DFT results

Al3 As2 Ga1 P2 (Pmm2) was studied in PET-MAD-S 1.6 (machine-learned potential), where its mean atomic volume equals 21.6 Å^3/atom. Within DFT (PBEsol), B2 TiRu (Pm-3m) (under uniaxial strain of -3% in the [111] direction) is found to have a mean atomic volume of 14.0 Å^3/atom. In the lab, unstrained TiRu (Pm-3m) shows a volume of 14.47 Å³/atom (diffraction). Al1 Cu1 Ir2 (Fm-3m) was studied in hybrid DFT (HSE06), where its mean atomic volume equals 13.1 Å^3/atom. S3 Sb1 Tl3 (Cm) was studied in DFT (PBEsol), where its mean atomic volume equals 32.3 Å^3/atom.